MnCuNaSe2 in P3m1, trigonal / LDA / maximum atom-resolved spin moment: 4.066 Bohr magnetons
PbMgLa2 in Fm-3m, cubic / revTPSS (remark: doubtful: the average over energy may be far from the value at the Fermi level itself, and can even change the other way) / N(E) within ~0.4 eV of EF: 0.901 states/eV per atom
Na2SiO3 in Cmc21 / HSE06 / atomic volume: 12.9 Å³ per atom [expt.: volume = 12.58 Å³/atom (diffraction)]
hexagonal gadolinium oxide in P-3m1, trigonal / PBEsol+SOC / computed bandgap energy: 2.88 eV [expt.: Gd2O3 (Ia-3): band gap = 5.3 eV (approximate)]
B8 aluminum arsenide / r²SCAN / atomic volume: 18.1 Å³ per atom [expt.: AlAs (F-43m): volume = 22.67 Å³/atom (diffraction)]
NbIn in R-3m / vdW-DF-cx / N(E) within ~0.4 eV of EF: 0.742 states/eV per atom
GeSnC in I41md, tetragonal / HSE06 (remark: doubtful: it relaxed to a cell whose proportions differ from the given one's by over 8%) / computed bandgap energy: 0.00 eV
Ni2CoMn in P4/mmm, tetragonal / GGA-PBEsol / magnetic moment per atom: 1.12 μ_B/atom
MoCoRhAl3 in P4/mmm, 1 + 1 superlattice / LDA / N(E) within ~0.4 eV of EF: 0.673 states/eV per atom
AlCd2Rh4Ti in P4/mmm, tetragonal / GGA-PBEsol / N(E) within ~0.4 eV of EF: 0.295 states/eV per atom
InCuPt2 in I4/mmm, tetragonal / r²SCAN / atomic volume: 15.5 Å³ per atom
SnPb3Te4 in C2/m, monoclinic / r²SCAN / computed bandgap energy: 0.78 eV